Computed values

[r²SCANh] Cs2RbInF6 in Fm-3m: theoretical lowest direct band-gap energy E_dir = 7.643 eV
[DFT-PBE] tetragonal MnBaGe in P4/nmm, biaxially strained by -1.6% in the (001) plane: εzz (z normal to the (001) plane) = 2.511 %
[DFT-PBE] CoAuCu2Sn4 in P3m1, -1% uniaxial strain along [11-20]: average volume per atom = 19.6 Å^3/atom
[PET-OMat-S+D3(BJ) (machine-learned potential)] trigonal Zr2HfS6 in P-3m1, biaxially strained by -1.5% in the (0001) plane: average volume per atom = 18.1 Å^3/atom
[DFT-PBE] orthorhombic TiHfO4 in Pmn21, at 4 GPa: average volume per atom = 11.5 Å^3/atom
[DFT-r2SCAN] cubic Ag3V4CaO12 in Im-3: theoretical lowest unoccupied minus highest occupied band energy on the Brillouin-zone sampling grid (can exceed the band gap, 0 if smaller than 0.1 eV) = 0.00 eV
[PBE+D3(BJ)] orthorhombic AlB7N8 in Cmm2, -1% [001] uniaxial strain: hole conductivity effective mass (directional harmonic mean) = 1.803 m₀, E_strained − E_unstrained = 2.100 meV per atom, σ (uniaxial, tension positive) = -6.931 GPa
[HSE06@PBE] trigonal SiC in P3m1, at 4.5 GPa: theoretical bandgap energy = 2.66 eV [measured: SiC (4H, P63mc) at ambient pressure: band gap = 3.3 eV]
[PET-MAD-S 1.6 (machine-learned potential)] rhombohedral V2Zr2HfN5 in R-3m, biaxially strained by +3% in the (11-20) plane: average volume per atom = 11.0 Å^3/atom
[PBE+D3] tetragonal Sn2SrCaO6 in I-42m: theoretical lowest direct band-gap energy E_dir = 1.720 eV
[DFT-PBE] tetragonal NbAlSr2O6 in P4/mmm (remark: doubtful): hole conductivity effective mass (directional harmonic mean) = 1.380 m₀
[rSCAN] InSb-I, +2% [110] uniaxial strain: average volume per atom = 35.3 Å^3/atom [measured: unstrained InSb (F-43m): volume = 33.98 Å³/atom (diffraction)]
[DFT-PBEsol] tetragonal Nb2FeNaO6 in P4/mmm: total magnetic moment per atom = 0.33 μB/atom
[DFT (LDA)] α-Ti: average volume per atom = 16.2 Å^3/atom [measured: volume = 17.66 Å³/atom (diffraction)]
[DFT-PBEsol] orthorhombic MoCr2O9 in Cmmm, using the W2MoO9 cell parameters: average nearest-neighbour interatomic distance = 1.868 Å, mean bond length between the Cr site and its 6 nearest neighbours = 1.876 Å
[PET-OMat-S (machine-learned potential)] hexagonal VNbN2 in P-6: VRH shear modulus G = 220.6 GPa, Young's modulus (Voigt–Reuss–Hill average) = 538.3 GPa, stiffness matrix element C11 = 597.5 GPa, stiffness matrix element C12 = 165.1 GPa, stiffness matrix element C13 = 149.8 GPa, stiffness matrix element C33 = 779.0 GPa